Calculated properties

| Crystal | Symmetry | Case | Theory | Result | lab value |
|---|---|---|---|---|---|
| HfSnP2Cl2 | Pm | - | PBE+D3(BJ) | average first-shell bond length around the Cl site 2.469 Å | - |
| SnSiC2 | P3m1 | - | PET-OMat-S (machine-learned potential) | c44 101.3 GPa; Poisson's ratio (Voigt–Reuss–Hill average) 0.203; empirical-model Hv 17.55 GPa; polycrystalline longitudinal elastic wave velocity v_l 7.671 km s⁻¹; polycrystalline shear wave velocity 4.684 km s⁻¹; elastic-constant Debye temperature T_D 648.5 K | - |
| tetragonal AgNbO3 | - | - | HSE06@PBE | calculated E_g (direct) 2.795 eV | AgNbO3 (Pbcm): optical gap 2.8 eV (roughly, at an unstated temperature, by optical absorption, on a polycrystal) |
| Hf2P | P-62m | -3% isotropic strain within the (0001) plane | PBEsol | strain energy 29.97 meV atom⁻¹; direction-averaged in-plane stress σ_ip (positive for tension) -9.688 GPa | - |
| InAlO3 | R32 | +1% isotropic strain within the (0001) plane | HSE06@PBE | calculated energy band gap 4.02 eV | - |
| Sn3Ge3Si2 | Pmm2 | - | PET-OMAD-S (machine-learned potential) | isotropic shear modulus μ (Hill approximation) 26.65 GPa; modulus of elasticity (Hill average) 68.96 GPa; Poisson's ratio (Voigt–Reuss–Hill average) 0.294; empirical-model Hv 4.024 GPa; polycrystalline longitudinal elastic wave velocity v_l 4.276 km s⁻¹; polycrystalline shear wave velocity 2.310 km s⁻¹ | - |
| AuGaGeSe4 | I-4 | shear strain of +4.5% between the [001] and [100] directions | PET-OMat-S+D3(BJ) (machine-learned potential) | strain energy 4.282 meV atom⁻¹; shear stress σ_s 1.291 GPa | - |
| YScInN3 | P3m1 | +3% isotropic strain within the (0001) plane | revPBE | calculated E_g (direct) 1.943 eV | - |
| α-Bi2Se3 | - | - | r2SCAN+D3(BJ) | reciprocal of the direction-averaged inverse hole effective mass 0.143 m₀ | hole mass 0.12 m_e |
| KF | Fm-3m | - | PBEsol | cell volume per atom 18.6 Å^3/atom | volume 19.11 Å³/atom (diffraction) |
| Cs2NaAgF6 | Fm-3m | - | r²SCAN | calculated energy band gap 0.00 eV | - |
| TiMo2SnS8 | C2/m | - | PBE | D(E) averaged from about 0.4 eV below to about 0.4 eV above E_F 0.463 states/eV per atom | - |